Computed values

BAlAsSb (space group R3m) was studied in DFT-LDA, where its cell volume per atom equals 20.2 Å³/atom. MgCdGa2Al2O8 (space group Imm2) was studied in r2SCAN meta-GGA, where its electron band mass equals 0.31 m_e. RuIrO4 (space group Cmmm) (-2.25% biaxial strain in the (100) plane) was studied in LDA (VWN), where its electronic DOS in a window of about ±0.2 eV centered on the Fermi energy equals 0.466 states/eV per atom. Mg2ZnO3 (space group P-3m1) (+1.6% uniaxial strain along [1-100]) was studied in DFT (PBE), where its m_h* (harmonic average over directions) equals 1.126 m_e, its strain energy equals 1.744 meV atom⁻¹ and its uniaxial stress (tension positive) equals 3.706 GPa. LaAlO3 (space group I4/mcm) was studied in DFT (PBEsol), where its energy relative to the Imma phase equals 0.24 meV atom⁻¹. An atomically thin sheet of NbMoS3Se (-1.5% uniaxial strain along a shortest lattice vector) was studied in MACE-MPA-0 (machine-learned potential), where its strain energy equals 2.196 meV atom⁻¹ and its uniaxial stress (tension positive) equals -1.519 N/m. Within DFT (PBEsol), CsKAgSbCl6 (space group P4/nmm) is found to have an electron band mass of 0.35 m_e. Within DFT (PBEsol), Hf7NbN8 (space group C2/m) is found to have a theoretical density of 13.39 g/cc, a mean nearest-neighbour distance of 2.223 Å, a length of lattice vector a of 10.02 Å, a cell length b of 4.487 Å, a c lattice constant of 8.971 Å and a lattice parameter β (conventional cell) of 116.7 °. Within PET-OMat-S (machine-learned potential), Be2PdZnAl2 (space group Pm) is found to have a cell volume per atom of 14.5 Å³/atom. Within DFT (PBE), wurtzite CdTe (+1% biaxial strain in the (0001) plane) is found to have a relative change in the (0001) interplanar spacing of -0.710 %. Sr2ScBiO6 (space group P4/mmm) was studied in SevenNet-0 (machine-learned potential), where its elastic modulus C44 equals 26.10 GPa, its Poisson's ratio (Hill) equals 0.304, its polycrystalline longitudinal sound velocity equals 5.604 km/s, its v_t (polycrystal) equals 2.975 km/s and its elastic Debye temperature θ_D equals 403.8 K. Within PET-OMat-S (machine-learned potential), Ni3Au3Sn2 (space group R-3m) (+1.5% biaxial strain in the (11-20) plane) is found to have a cell volume per atom of 16.8 Å³/atom. Within DFT (PBE), Sr2OTe (space group R-3m) is found to have an E_f of -1.98 eV per atom. SnPtS2Se2 (space group C2/m) was studied in r²SCAN+rVV10, where its theoretical density equals 6.353 g/cc, its mean nearest-neighbour distance equals 2.477 Å, its length of lattice vector a equals 13.37 Å, its cell length b equals 3.670 Å, its c lattice constant equals 6.349 Å and its lattice parameter β (conventional cell) equals 115.9 °. Within r2SCAN meta-GGA, RuCoNi (space group C2/m) (+3% uniaxial strain along [010], other dimensions held) is found to have a net spin moment of 1.07 μB per atom. HgBe3S3Se (space group P3m1) was studied in WC, where its cell volume per atom equals 17.3 Å³/atom. W (space group Im-3m) was studied in DFT-LDA (remark: doubtful), where its electronic DOS in a window of about ±0.2 eV centered on the Fermi energy equals 0.480 states/eV per atom. Within GW (G0W0 from PBE), Ta3NbN4 (space group C2) is found to have a calculated electronic band gap of 0.69 eV. FePt9 (space group P-6m2) was studied in EAM (force field), where its frequency of the lowest Γ-point optical mode (negative values denote imaginary frequencies) equals 21.27 cm^-1. Within PET-OMat-S (machine-learned potential), wurtzite InSb (+1.2% uniaxial strain along [11-20]) (remark: without LO-TO splitting) is found to have a top zone-centre optical mode of 162 cm^-1. In experiments on unstrained InSb (F-43m), the highest zone-centre phonon is 184.8 cm⁻¹. Within MACE-MPA-0 (machine-learned potential), LuY (space group P-6m2) is found to have an E_f of 0.01 eV per atom. Within DFT (PBE), ZrTiGe2 (space group Amm2) (-1.5% uniaxial strain along [100]) is found to have an electronic DOS in a window of about ±0.2 eV centered on the Fermi energy of 0.447 states/eV per atom, a strain energy of 1.368 meV atom⁻¹ and a uniaxial stress (tension positive) of -1.475 GPa. Within rSCAN, an atomically thin sheet of In2TeSe (+2% biaxial strain in its plane) is found to have a calculated electronic band gap of 1.23 eV. Pb3SiO (space group Pm-3m) (on the lattice of Ba3SiO) was studied in DFT (PBEsol) (remark: doubtful), where its electronic DOS in a window of about ±0.2 eV centered on the Fermi energy equals 0.321 states/eV per atom. Within revPBE, PdNi3 (space group P4/mmm) (-2.4% uniaxial strain along [110]) is found to have an electronic DOS in a window of about ±0.2 eV centered on the Fermi energy of 1.735 states/eV per atom, a DOS spin polarization near E_F of -79.51 % and a highest spin moment of any atom of 0.750 Bohr magnetons. Within PET-OMAD-S (machine-learned potential), an atomically thin sheet of TaSnTe4 (+3% biaxial strain in its plane) (remark: without LO-TO splitting) is found to have a top zone-centre optical mode of 172 cm^-1. NbPtSe4 (space group P2/m) was studied in revTPSS, where its calculated electronic band gap equals 0.00 eV. Li2BiSbO6 (space group P4/m) was studied in MACE-MPA-0 (machine-learned potential), where its bulk modulus equals 124 GPa. Within mBJ, Sr2HgP2 (space group Ibam) is found to have a calculated smallest direct gap of 1.119 eV. SnSi3Ge4 (space group P3m1) was studied in PET-OMAD-S (machine-learned potential), where its cell volume per atom equals 23.0 Å³/atom. TaC (space group P6_3/mmc) was studied in r2SCAN meta-GGA, where its electronic DOS in a window of about ±0.2 eV centered on the Fermi energy equals 0.414 states/eV per atom, its shear modulus (VRH average) equals 61.63 GPa, its E_Hill equals 171.8 GPa and its energy relative to the rock-salt phase equals 151.4 meV atom⁻¹. As measured, TaC (Fm-3m) has a shear modulus of 216 GPa (room-temperature experiment of Brown et al. 1966) and a Young's modulus of 579 GPa. TlIn3Sb4 (space group P3m1) was studied in SevenNet-0 (machine-learned potential), where its elastic modulus C44 equals 9.58 GPa.